DFT results

At the hybrid DFT (HSE06) level, P4SeS (P-1) shows a calculated VBM–CBM gap of 1.16 eV.
According to RPA@r2SCAN, Ba2AuSb (Fm-3m) has a formation energy from the elements of -1.08 eV per atom.
At the DFT-PBEsol level, Mn2CoZn (P4mm) (biaxially strained by +0.75% in the (100) plane) (remark: doubtful; without LO-TO splitting) shows a highest-frequency Γ mode without LO–TO splitting of 271 cm-1.
According to TPSSh, KLu2FeO6 (R-3) has a calculated VBM–CBM gap of 1.79 eV.
At the rev-vdW-DF2 level, CaO (ε_[110] = +1.6%, uniaxial) shows an atomic volume of 14.1 A^3/atom. Experimentally, unstrained CaO (Fm-3m) has a volume of 13.92 Å³/atom (298 K, diffraction).
According to RPA@PBEsol, MnPtCu2 (I4/mmm) (remark: doubtful: it includes the strain energy of another functional's geometry) has a formation energy from the elements of -0.27 eV per atom.
At the OFR2 level, ScNbS4 (P2/c) shows an electron band mass of 1.13 m_0.
According to DFT (r2SCAN), BaZnGa2Al (I-4m2) (ε_[001] = -2%, uniaxial) has an atomic volume of 21.9 A^3/atom.